DFT results

| Formula | Space group | Case | experiment | Method | Remark | Result |
|---|---|---|---|---|---|---|
| Cs3Sb2I9 | P-3m1 | - | a = 8.407, c = 10.399 Å (layered polymorph, 300 K, powder XRD) | rVV10 | - | lattice constant a 8.427 Å; lattice constant c 10.450 Å |
| Cs2TeI6 | Fm-3m | - | - | HSE06, corrected for spin-orbit coupling | - | calculated least direct gap 2.04 eV |
| Sr2InNbO6 | P21/c | - | Sr2InNbO6 (phase not stated): static permittivity 26 (ceramic, microwave frequency) | DFT-PBE | - | static dielectric constant 29 |
| β-Bi2Mo2O9 | - | - | - | DFT-HSE06 | - | lattice constant a 11.959 Å; lattice constant b 10.875 Å; lattice constant c 16.977 Å; cell angle β 134.64 degrees |
| high-temperature GeS2 | - | - | volume 25.78 Å³/atom (diffraction) | revPBE+D3 | - | volume 24 Å³/atom |
| erbium aluminum garnet (Er3Al5O12) | - | - | a = 11.971 Å (102 K, diffraction) | rVV10 | - | lattice constant a 12.084 Å |
| gahnite (ZnAl2O4) | - | - | refractive index 1.79 (spinel, at 589 nm, mineral gahnite) | HSEsol | of the electrons alone, at long wavelengths | refractive index 1.77; birefringence 0.000 |
| Zr2Ga | I4/mcm | - | formation enthalpy -160 kJ/mol (give or take 0.022, by direct synthesis calorimetry) | r2SCAN+rVV10 | - | formation energy -0.5 eV/atom |
| MgO | Fm-3m | - | electronic permittivity 2.95 (square of refractive index) | DFT-r2SCAN | - | electronic permittivity 2.93 |
| chalcopyrite CuGaTe2 | I-42d | - | - | vdW-DF2 | - | volume 31 Å³/atom |
| HfNiSn half-Heusler | - | - | - | HSE06+D3 | - | formation energy -0.8 eV/atom |
| RbCoF3 | Pm-3m | on the r2SCAN+rVV10 structure | electronic permittivity 2.18 (infrared reflectivity fit) | PBEsol+U | on the structure from r²SCAN+rVV10 | electronic permittivity 2.70 |
| Ni1 P1 S3 | C2/m | - | - | B3LYP | it relaxed far from the starting structure | volume 34 Å³/atom |
| Sr-åkermanite (Sr2MgSi2O7) | - | structure from r2SCAN relaxation | optical gap 7.29 eV (powder, 10 K, host exciton peak in synchrotron VUV excitation spectrum) | HSE06 with spin-orbit coupling | - | calculated band gap 6.3 eV |
| langasite-type Ca3Ga3TaSi2O14 | - | - | - | PBE0 | of the electrons alone, at long wavelengths | refractive index 1.77; birefringence 0.0572 |
| orthorhombic perovskite SrZrO3 | Pnma | - | volume 13.79 Å³/atom (diffraction) | DFT-PBE | - | volume 14 Å³/atom |
| layered perovskite Sr2RuO4 | I4/mmm | - | - | vdW-DF-cx | - | calculated band gap 0.0 eV |
| alpha-MnMoO4 | - | - | - | r2SCAN+rVV10 | in its own antiferromagnetic order | net magnetic moment 0.0 μB/atom |
| Al2 Fe1 O4 | Fd-3m | - | a = 8.135 Å (hercynite (spinel)) | HSE06+D3 | D3 may have made this false | lattice constant a 8.078 Å |
| PbFeO(BO3) | Pnma | - | volume 12.39 Å³/atom (293 K, diffraction) | r2SCAN+U, at 300 K with vibrations | - | volume 13 Å³/atom |
| As1 K3 Se11 Ta2 | Cc | - | - | optB86b-vdW | - | calculated band gap 1.1 eV |
| Cr5 Se8 Tl1 | C2/m | - | - | vdW-DF-cx | - | calculated least direct gap 0.46 eV |
| Cs2 Ge3 Se8 Zn1 | P2_12_12_1 | based on the r²SCAN-rVV10 crystal structure | band gap 2.31 eV (orthorhombic) | mBJ | - | calculated least direct gap 2.18 eV |
| HoRh | Pm-3m | - | - | r2SCAN+D3 | 4f moments left out | net magnetic moment 0.0 μB/atom |